Pb4C3Ge (space group P3m1) by LDA (remark: doubtful: it includes the strain energy of another functional's geometry) → formation enthalpy 1.30 eV atom⁻¹
Ba3Mo2O7 (space group I4/mmm) by PET-OMat-S (machine-learned potential) (remark: without LO-TO splitting) → highest optical phonon frequency at Γ 552 cm^-1
W2MnFe (space group P4/mmm), with the lattice vectors of V2MnFe by GGA-PBE (remark: doubtful) → mean Fermi velocity ⟨vF⟩ 2.929 10⁵ m/s
ordered Sn0.25Ge0.5Si0.25O2 (space group Immm) by HSE06@PBE → computed energy gap 3.66 eV
GST-124 (space group I-4m2) by LDA → lattice constant a 5.984 Å, c-axis lattice parameter 11.80 Å, ρ 6.495 g cm⁻³, average nearest-neighbor distance 2.949 Å [lab value: GeSb2Te4 (stable, layered, R-3m): density = 6.467 g/cm³ (calculated from lattice parameters)]
TiNbO4 (space group Pca21), -2.4% equibiaxial strain in (100) by GGA-PBEsol → computed energy gap 0.00 eV
LaScTa2O8 (space group P2) by SevenNet-l3i5 (machine-learned potential) → volume per atom 13.1 Å³ per atom
ordered Ge0.75Si0.25O2 (space group Immm), uniaxially strained by -3.6% along [100] by GW (G₀W₀@PBE) → computed energy gap 4.57 eV
B3 zinc monoxide, -1.5% equibiaxial strain in (111) by HSE → computed smallest direct gap 2.312 eV [lab value: unstrained ZnO (zinc blende, F-43m): band gap = 3.27 eV]
ordered K0.5Li0.5NbO3 (space group R3) by WC → formation enthalpy -2.63 eV atom⁻¹
SnPbO3 (space group Amm2) by AM05 → volume per atom 14.3 Å³ per atom [lab value: SnPbO3 (Fd-3m): volume = 15.39 Å³/atom (diffraction)]
rock-salt MnTe (space group Fm-3m) by PET-OMat-S (machine-learned potential) (remark: not the ground state) → vL (polycrystal) 3.514 km s⁻¹, transverse wave speed cT in a polycrystalline solid 1.895 km s⁻¹, Debye temperature ΘD from the average sound velocity 218.6 K [lab value: MnTe (P63/mmc): Debye temperature = 166 K (calorimetric, from heat capacity at 80 to 100 K); MnTe (hexagonal, P63/mmc): longitudinal speed of sound = 3.32 km/s (306 K, in 40 kOe magnetic field), transverse speed of sound = 1.83 km/s (81 K, in 40 kOe magnetic field)]
1T-hafnium(IV) selenide, +1% (0001) biaxial strain, out-of-plane dimension fixed by PBE+D3(BJ) → me* 0.44 m0
W4MoC5 (space group Cm), at 20 GPa by GGA-PBEsol → mean density of states in a window of roughly ±0.2 eV centred on EF 0.154 states/eV per atom
MgZn3O4 (space group Amm2), +2% uniaxial strain along [100] by GGA-PBEsol → hole effective mass (harmonic mean over directions) 0.659 m0, strain energy per atom 1.772 meV/atom, uniaxial tensile stress (negative in compression) 2.396 GPa
SrRu2As2 (space group I4/mmm) by GGA-PBEsol → mean density of states in a window of roughly ±0.2 eV centred on EF 0.342 states/eV per atom
Ti3TaAl8 (space group Imm2), +2% equibiaxial strain in (010) by vdW-DF-C09 → mean density of states in a window of roughly ±0.4 eV centred on EF 0.486 states/eV per atom
Y3Ru (space group Pnma) by LAK → volume per atom 28.1 Å³ per atom
ordered Ga2Sb0.5P1.5As (space group Cm), +2% (001) biaxial strain, out-of-plane dimension fixed by GGA-PBEsol → strain energy per atom 6.618 meV/atom, average in-plane stress (tensile positive) 2.387 GPa
NiCu3 (space group C2/m), +2.25% biaxial strain in the (001) plane, other dimensions held by EAM (force field) → strain energy per atom 11.62 meV/atom, average in-plane stress (tensile positive) 6.790 GPa
spinel ZnCr2S4 (space group Fd-3m) by GGA-PBEsol → net magnetization 0.85 μ_B/atom [lab value: saturation moment per atom = 0.8571 μB (single crystal, in a saturating field, 1.5 K, pulsed-field magnetisation)]
GeBiInTe4, sheet by HSE06@PBE → computed energy gap 0.77 eV
magnesium diselenite (space group C2/c) by GGA-PBEsol → computed smallest direct gap 3.480 eV
Sr2TiRuO6 (space group P4/mmm) by GGA-PBEsol → ρ 5.921 g cm⁻³, average nearest-neighbor distance 2.093 Å, lattice constant a 3.874 Å, c-axis lattice parameter 7.853 Å, ⟨d⟩ from the Sr site to its 12 NNs 2.752 Å
LaRuSi (space group P4/nmm), -3% equibiaxial strain in (001) by SevenNet-0 (machine-learned potential) → strain energy per atom 16.37 meV/atom, average in-plane stress (tensile positive) -4.055 GPa
SnSTe (space group P3m1) by vdW-DF-cx → mean density of states in a window of roughly ±0.4 eV centred on EF 0.403 states/eV per atom
alpha-mercury(I) molybdate, uniaxially strained by +1.6% along [001] by r2SCAN+rVV10 → volume per atom 16.2 Å³ per atom
Ge7C (space group C2/m), +2.25% (001) biaxial strain, out-of-plane dimension fixed by GGA-PBEsol (remark: doubtful) → strain energy per atom 11.53 meV/atom
AgCuN (space group P-6m2) by revPBE+D3(BJ)+SOC → computed energy gap 0.00 eV
beta-brass (CuZn) (space group Pm-3m) by GGA-PBE → formation enthalpy -0.09 eV atom⁻¹ [lab value: formation enthalpy = -24.1 kJ/mol (ordered)]
Al3AsSb2 (space group I-4m2) by WC → computed smallest direct gap 0.901 eV
zirconium(IV) selenide (space group P-3m1) by HSE (remark: doubtful: the step to a band edge, which was taken from another method's bands, may not hold here) → computed energy gap 0.63 eV [lab value: band gap = 1.12 eV (single crystal, optical absorption)]